At the LDA level, a film with its surfaces parallel to the (001) planes of ZrNi (≈8 Å thick, Ni → Pt substitution at the outermost Ni sites) shows a D(E) averaged from about 0.2 eV below to about 0.2 eV above EF of 0.913 states/eV per atom.
According to SevenNet-l3i5 (machine-learned potential), a neutral N vacancy (VN) in HfNbCN (P4/mmm) (32-atom supercell, +1.5% in-plane biaxial strain, (001)-oriented in the ordered crystal's frame, pure-element reservoirs) has a formation energy E_f of 3.37 eV.
According to r²SCAN, the (001) face of galena (lead sulfide) (Fm-3m) (9.0 Å thick layer) has a surface energy γ of 0.30 J m-2.
At the r²SCAN level, a neutral interstitial H atom (H_i) in alpha-aluminum fluoride (supercell of 32 atoms) shows a greatest distance moved by any host atom of 0.097 angstrom.
At the GGA-PBE level, the (10-10) face of BaCu (P6_3/mmc) (11.7 Å thick layer) shows a mean nearest-neighbour distance of 2.874 angstrom, a slab thickness between the outermost nuclei of 10.20 angstrom and a smallest interatomic separation of 2.468 angstrom.
At the revPBE+D3 level, the (10-10) face of hexagonal zinc sulfide (13.0 Å thick layer) shows an E_vac − E_CBM of 3.27 eV. In experiments on ZnS (phase not stated), the electron affinity is 3.9 eV (300 K).
At the GGA-PBEsol level, CdHgSTe (R3m) (remark: without LO-TO splitting) shows a highest-frequency Γ mode without LO–TO splitting of 259 cm⁻¹.
At the SevenNet-l3i5 (machine-learned potential) level, Ga2AlInO6 (R3) shows a G_VRH of 84.81 GPa, a Hill-averaged Young's modulus of 221.1 GPa, a frequency of the highest optical mode at Γ in the computed cell of 653.0 cm⁻¹, an excess enthalpy over a mechanical mixture of R-3 GaAlO3 and R-3 GaInO3 of 30.44 meV/atom, a Voigt-Reuss-Hill Poisson ratio ν_VRH of 0.304 and a longitudinal wave velocity of the polycrystalline aggregate of 7.066 km s⁻¹.
According to GGA-PBEsol, substitutional As on the S site (AsS) (next to 6 Ca) in BaCa2S3 (P-3m1) (1 out of 12) has a cell parameter a of 4.197 angstrom, a c-axis lattice parameter of 10.16 angstrom, a ⟨dNN⟩ (dopant site, 6-fold coordination) of 2.944 angstrom and a volumetric strain based on volume per atom of 1.473 %.
According to r²SCAN, CuPt-ordered InGaAs2 (R3m) has a mean atomic volume of 25.6 Å^3/atom.
At the LDA level, the (100) surface of rutile GeO2 (P42/mnm) (13.3 Å film) shows a valence band maximum below the vacuum level of 8.43 eV.
According to GGA-PBE, the (11-20) face of Sn2GeSeTe2 (P3m1) (6.5 Å thick layer) has a valence band maximum below the vacuum level of 4.69 eV.
According to GGA-PBEsol, Cs2MnH3F3 (Fmm2) has a mean atomic volume of 18.9 Å^3/atom.
According to HSE06, Nb substituting for Ta in a sheet of TaIrTe4 (25% Nb) has a calculated occupied-unoccupied gap of 0.147 eV.
According to RPBE, the (11-20) face of AuSbTe2 (R3m) (8.3 Å thick layer) has a work function of 4.92 eV.
At the GGA-PBEsol level, the (101) surface of SrNi2As2 (I4/mmm) (7.6 Å film) shows a calculated electronic band gap of 0.00 eV. In experiments on bulk SrNi2As2 (I4/mmm), the band gap is 0 eV (a metal, no gap).